Na<sub>3</sub>BeF<sub>5</sub> (I4/mcm, #140)
functional: r2SCAN meta-GGA
magnetic moment per atom: 0.0 μ_B/atom

Cs<sub>2</sub>AgIn<sub>3</sub>Te<sub>6</sub> (C2/c, #15), temperature: 300
functional: r2SCAN meta-GGA
largest eigenvalue of κ<sub>lat</sub> (r2SCAN, phonon BTE, T = 300 K): 0.27 W/m·K
r2SCAN-BTE orientationally averaged lattice thermal conductivity at room temperature in the isotopically pure limit: 0.24 W/m·K
proportion of heat-carrying phonon scattering due to four-phonon interactions in an r2SCAN BTE calculation at room temperature: 29.9 %
r2SCAN BTE mean free path Λ<sub>50</sub> at 50% thermal conductivity accumulation at room temperature: 11.9 nm
lattice thermal conductivity along the a axis at room temperature from the Boltzmann transport equation with r2SCAN: 0.27 W/m·K
lattice thermal conductivity along the b axis at room temperature (BTE, r2SCAN): 0.26 W/m·K

ScAg3In2 (P63/mmc)
functional: r2SCAN meta-GGA
plasma frequency anisotropy ω<sub>p</sub>,mid/ω<sub>p</sub>,max along the principal axes: 0.88
solar absorptance α<sub>s</sub> (flat surface): 36 %
daylight transmittance at a film thickness of 10 nm: 26 %
quasi-static Q<sub>LSPR</sub> (−ε<sub>1</sub>/ε<sub>2</sub>) at 633 nm: 0.27
R at 633 nm: 58 %
difference in reflectivity between polarization directions at a wavelength of 633 nm: 15 points

KNa<sub>3</sub>InGa<sub>3</sub>BiSb<sub>15</sub> (Pm, #6)
functional: r2SCAN+rVV10
formation energy per atom: -0.2 eV atom⁻¹

hexagonal GeSe
functional: r2SCAN+rVV10
compression modulus: 33 GPa
experimental value: GeSe (Pnma): bulk modulus 37.9 GPa

Tl<sub>4</sub>Zr<sub>3</sub>Te<sub>8</sub> (P4<sub>1</sub>32, #213), temperature: 300
functional: r2SCAN+rVV10
largest eigenvalue of κ<sub>lat</sub> (r2SCAN, phonon BTE, T = 300 K): 0.42 W/m·K
r2SCAN-BTE orientationally averaged lattice thermal conductivity at room temperature in the isotopically pure limit: 0.42 W/m·K
proportion of heat-carrying phonon scattering due to four-phonon interactions in an r2SCAN BTE calculation at room temperature: 17.4 %
r2SCAN BTE mean free path Λ<sub>50</sub> at 50% thermal conductivity accumulation at room temperature: 16.6 nm
lattice thermal conductivity along the a axis at room temperature from the Boltzmann transport equation with r2SCAN: 0.42 W/m·K
lattice thermal conductivity along the b axis at room temperature (BTE, r2SCAN): 0.42 W/m·K

CuAu-ordered GaAlN<sub>2</sub> (P-4m2, #115), temperature: 300, mass of: Al, mass: 69.7
functional: Boltzmann equation in r2SCAN, with Al's mass set to 69.7
off-diagonal share of the phonon thermal conductivity at room temperature from r2SCAN Boltzmann transport with one atomic species assigned a different mass: 0.02 %
four-phonon contribution to the total scattering rate of heat-carrying phonons at room temperature with one element's mass modified (BTE, r2SCAN): 5.9 %
phonon MFP at 50% κ<sub>L</sub> accumulation at room temperature from the r2SCAN BTE with the atomic mass of one element modified: 239.9 nm
κ<sub>L</sub> along a at room temperature (BTE, r2SCAN, one element's mass modified): 230.98 W/m·K
r2SCAN lattice thermal conductivity κ<sub>lat</sub> in the b direction at room temperature from the Boltzmann transport equation with one element's mass altered: 230.98 W/m·K
κ<sub>ph</sub> ∥ c (300 K, phonon BTE, DFT-r2SCAN, modified mass for one element): 215.72 W/m·K

CsPd<sub>2</sub>P<sub>2</sub> (I4/mmm, #139)
functional: r2SCAN meta-GGA
compression modulus: 37 GPa

Ag<sub>2</sub>CdSnTe<sub>4</sub> (I-4, #82), temperature: 600, carriers: electrons, doping: 19
functional: r2SCAN meta-GGA
μ<sub>e</sub> (AMSET, 600 K, second-best axis): 593 cm²/(V s)
fraction of electron scattering due to polar phonons in the pure crystal at 600 K: 93 %
intrinsic electron–polar-phonon scattering rate at 600 K: 24.3 per ps
AMSET-calculated mobility at 600 K for an electron concentration of 10¹⁹ cm⁻³: 240 cm²/(V s)
n-type electrical conductivity from AMSET at a carrier density of 10¹⁹ cm⁻³ and T = 600 K: 388 S/cm
n-type PF_max at 600 K (AMSET, best axis): 7.2 μW/(cm K²)

Hf<sub>2</sub>OsRh (P4/mmm, #123)
functional: r2SCAN meta-GGA
calculated density: 15.83 g/cm³
cohesive energy E<sub>c</sub>: 7.43 eV atom⁻¹
DOS(E<sub>F</sub>): 0.601 per eV per atom

Y<sub>2</sub>Zr<sub>3</sub>Ru<sub>2</sub> (C2/c, #15)
functional: r2SCAN meta-GGA
atomic volume: 23 Å³ per atom

MgZr<sub>2</sub>Te<sub>3</sub> (R-3m, #166)
functional: r2SCAN meta-GGA
magnetic moment per atom: 0.0 μ_B/atom